First-principles data

LiPN2 [I-42d], -1.5% biaxial strain in the (001) plane
functional: GGA-PBE
cell volume per atom: 9.4 Å3/atom
observed: unstrained LiPN2 (I-42d): volume = 9.31 Å³/atom (diffraction)

AlBNP [Amm2]
functional: r2SCAN+rVV10
cell volume per atom: 15.2 Å3/atom

Sn [Pm-3m], under 4 GPa
functional: SCAN
cell volume per atom: 26.7 Å3/atom
observed: Sn (I41/amd) at ambient pressure: volume = 27.05 Å³/atom (diffraction)

SnZrPb$_{2}$O$_{6}$ [P4/mmm]
functional: GGA-PBEsol
lattice parameter a: 4.124 Å
unit-cell parameter c: 8.163 Å
theoretical density: 8.615 g/cm3
mean distance to the closest neighbouring atom: 2.211 Å

In$_{3}$GaN$_{4}$ [Pm], +2% biaxial (001) strain at constant perpendicular cell length
functional: DFT-LDA
calculated VBM–CBM gap: 0.00 eV

HfGeSi$_{2}$O$_{8}$ [P2]
functional: r2SCAN meta-GGA
theoretical density: 5.888 g/cm3
mean distance to the closest neighbouring atom: 1.812 Å

Mo$_{2}$W$_{2}$S$_{3}$Se$_{5}$ [P3m1], (0001) in-plane biaxial strain of -1%
functional: GFN1-xTB (tight binding)
calculated smallest direct gap: 1.032 eV

Cd$_{6}$TeS$_{3}$Se$_{2}$ [Cm], (001) in-plane biaxial strain of +1%
functional: GGA-PBE
m$_{e}$*: 0.08 m0